First-principles data

## K2In2IBr5 in P1
SCAN+rVV10 results
calculated band gap: 1.75 eV

## MnCr2O8 in P-3, 2D slab, 1 layer thick
HISS results
calculated band gap: 3.55 eV

## Co2Pd3Pt5Cu6 in P1
HSE06 results
calculated band gap: 0.00 eV

## Sc4ZrAg5 in P4/mmm
v2-sregTM results
calculated band gap: 0.00 eV

## (10-11) SrBi2O6 surface in P63/mcm, slab thickness = 8.8 Å
HISS results
calculated band gap: 3.21 eV
experiment: bulk SrBi2O6 (P-31m): optical gap = 2.0 eV (diffuse reflectance)

## TlSbF6 in C2/m, (100) surface, 15.3 Å film
PBEsol results
calculated band gap: 4.16 eV

## (001) CsIF surface in I4/mmm, slab thickness = 10.5 Å
r2SCAN+D3(BJ) results
calculated band gap: 0.00 eV

## (010) SrGa2Al surface in Pnma, slab thickness = 10.4 Å
HSE06 results
calculated band gap: 0.00 eV

## (010) ZrTi5C6 surface in C2/m, slab thickness = 9.3 Å
HSE06 results
calculated band gap: 0.00 eV

## (100) orthorhombic AgInS2 surface, slab thickness = 7.0 Å
r2SCAN results
calculated band gap: 1.59 eV
experiment: bulk AgInS2 (Pna21): band gap = 1.94 eV (powder, diffuse reflectance)

## (010) Ba2ZnSn surface in P21/m, slab thickness = 9.6 Å
HSE06 results
calculated band gap: 0.31 eV

## ScTeSe4 in C2/m, sheet, 3 layers
LDA results
calculated band gap: 0.00 eV

## ZrTi2VN4 in R-3m
HSE06 results
calculated band gap: 0.00 eV

## Heusler HfNi2Al in Fm-3m, (110) surface, 8.5 Å film
HSE12s+SOC results
calculated band gap: 0.00 eV
experiment: bulk HfNi2Al (Fm-3m): band gap = 0 eV (a metal, no gap)

## Sc2Mo2B3 in P-1
LDA results
calculated band gap: 0.00 eV

## Co3CuNi4 in P2/m
HSE06 results
calculated band gap: 0.00 eV

## (100) Cd2SeTe surface in P4/nmm, slab thickness = 8.3 Å
LDA results
calculated band gap: 0.80 eV

## (110) Ca2PtAu surface in P21/m, slab thickness = 10.2 Å
HSE06 results
calculated band gap: 0.00 eV

## BaAu2GaGe in P4/nmm
HSE12s+SOC results
calculated band gap: 0.00 eV

## HfSnPtS6 in P312, sheet, 2 layers
optB88-vdW results
calculated band gap: 1.45 eV

## In2BiSe4 in Imma
OFR2 results
calculated band gap: 0.00 eV

## (10-10) PdPtGe surface in P63mc, slab thickness = 14.2 Å
HSE03 results
calculated band gap: 0.00 eV

## (001) FePt2Ni6 surface in C2/m, slab thickness = 14.4 Å
PBEsol results
calculated band gap: 0.00 eV

## (10-11) Zr3O2 surface in R-3c, slab thickness = 9.2 Å
HSE06 results
calculated band gap: 0.00 eV

## MgNd2Ni2 in P4/mbm
HSE06 results
calculated band gap: 0.00 eV

## (11-20) SrNbO3 surface in R-3c, slab thickness = 8.5 Å
r2SCAN results
calculated band gap: 0.00 eV

## (100) Sb5Se5S2 surface in C2/m, slab thickness = 19.7 Å
PBEsol results
calculated band gap: 0.00 eV

## (110) LaO surface in I-43m, slab thickness = 10.5 Å
HSEsol results
calculated band gap: 0.00 eV
experiment: bulk LaO (NaCl type, Fm-3m): band gap = 0 eV (metallic, no gap)

## Au2InSn, slab model of the (11-20) surface, roughly 8 angstroms thick, using the ordered phase's crystallographic axes
HSE03 results
calculated band gap: 0.00 eV

## BaLa2Pt in R-3m
HISS results
calculated band gap: 0.00 eV

## Ba3Zn2Ge4, slab model of the (110) surface, ca. 8 Å thick, in the ordered crystal's own setting, outermost Zn sites occupied by Cd
HSE06 results
calculated band gap: 0.00 eV

## (010) Hf2ZrCoCu2Al3 surface in Amm2, slab thickness = 11.1 Å
HSE12s results
calculated band gap: 0.00 eV